Calculated properties

Compound & Space group & Case & experimental value & Theory & Remark & Result \\
\hline
BaF$_{6}$W & Fm-3m & - & - & PET-MAD-S 1.6 (machine-learned potential) & - & lowest ω$_{opt}$(Γ) (< 0 if imaginary) 58.19 cm^-1 \\
SZr$_{2}$ & P-3m1 & - & - & r2SCAN meta-GGA & - & unit-cell parameter a 3.530 Å; length of lattice vector c 5.652 Å; theoretical density 5.841 g cm⁻³; mean nearest-neighbor separation 2.584 Å \\
TaIr2In & I4/mmm & - & - & DFT-LDA & - & average DOS within approximately ±0.2 eV of the Fermi level 0.341 states/eV per atom; Fermi velocity averaged over the Fermi surface 3.556 10⁵ m/s \\
Al8P4As3Sb & P3m1 & -2.25% uniaxial strain along [11-20], other dimensions held & - & r2SCAN meta-GGA & - & theoretical band gap 0.4 eV \\
RhSn2 & Fm-3m & -2% biaxial strain in the (001) plane & - & r2SCAN meta-GGA & without LO-TO splitting & highest phonon wavenumber at q = 0 (without LO–TO splitting) 170 cm^-1 \\
AgGaZr & F-43m & - & - & vdW-DF-cx & without LO-TO splitting & highest phonon wavenumber at q = 0 (without LO–TO splitting) 211 cm^-1 \\
B-O$_{5}$Ta$_{2}$ & - & - & O5Ta2 (Amm2): band gap 4.0 eV (powder, diffuse reflectance) & r2SCAN meta-GGA & - & theoretical band gap 3.7 eV \\
half-Heusler NiSbY & - & - & volume 20.96 Å³/atom (diffraction) & r2SCAN+rVV10 & - & volume per atom 21 Å3/atom \\
ordered Ga$_{0.2}$Al$_{0.8}$N & Imm2 & - & - & r2SCAN meta-GGA & - & unit-cell parameter a 3.109 Å; b lattice parameter 15.54 Å; length of lattice vector c 4.393 Å; theoretical density 3.875 g cm⁻³; mean nearest-neighbor separation 1.894 Å \\
Ba2AuP & R3m & - & - & r2SCAN meta-GGA & - & average electron effective mass 0.44 mₑ \\
O$_{9}$Sc$_{5}$Y & P3m1 & - & - & DFT (PBEsol) & - & volume per atom 11 Å3/atom \\
half-Heusler BiHfIr & - & - & - & DFT-LDA & - & bulk modulus B$_{0}$ 161 GPa \\
In3GaP2As2 & Amm2 & - & - & evGW@r2SCAN & - & theoretical band gap 0.9 eV \\
InCu & P63/mmc & at 20 GPa & - & r2SCAN meta-GGA & - & lowest ω$_{opt}$(Γ) (< 0 if imaginary) 143.2 cm^-1 \\
GaAl4N2As3 & R3m & -0.75% biaxial strain in the (0001) plane & - & r2SCAN meta-GGA & - & strain along the (0001) plane normal 0.334 % \\
BaGa2Te4 & P4/nbm & - & - & HSE06 hybrid DFT & - & volume per atom 36 Å3/atom \\